Ga3Y2LaN6 (C2) by GGA-PBEsol → theoretical energy band gap 2.46 eV
BaFeP (P4/nmm), (100) surface, 9.5 Å film by HSE → theoretical energy band gap 0.00 eV
GaAu5Ba2 (I4mm), (100)-oriented surface, 9.8 Å film by optB88-vdW → theoretical energy band gap 0.00 eV
Al4NiPtRu2 (P4mm), (110)-oriented surface, 10.6 Å film by MGGAC → theoretical energy band gap 0.00 eV
InRhZrMg (F-43m), (110)-oriented surface, 9.3 Å film by HSE → theoretical energy band gap 0.00 eV
ordered CuSe0.5Te0.5 (I-42d) by HSE → theoretical energy band gap 0.00 eV
ordered In0.5Ga0.5N (Pmc2_1), (010)-oriented surface, 11.6 Å film by r²SCAN → theoretical energy band gap 0.74 eV; vs experiment: In0.5Ga0.5N (alloy, wurtzite, P63mc): band gap = 1.75 eV (film, 295 K, optical absorption)
CuNaF3 (Pnma) by HSE → theoretical energy band gap 4.16 eV
CaAg2In (Fm-3m), (110) surface, 9.8 Å film by HSE → theoretical energy band gap 0.00 eV
Cr5W4 (I4/mmm), (100)-oriented surface, 8.9 Å film by HISS → theoretical energy band gap 0.00 eV
BiSc2Se (R-3m), (10-10)-oriented surface, 5.7 Å film by r²SCAN → theoretical energy band gap 0.00 eV
Pt3TeS2Se3 (Cm), two-dimensional crystal, 1 layer by r²SCAN → theoretical energy band gap 1.42 eV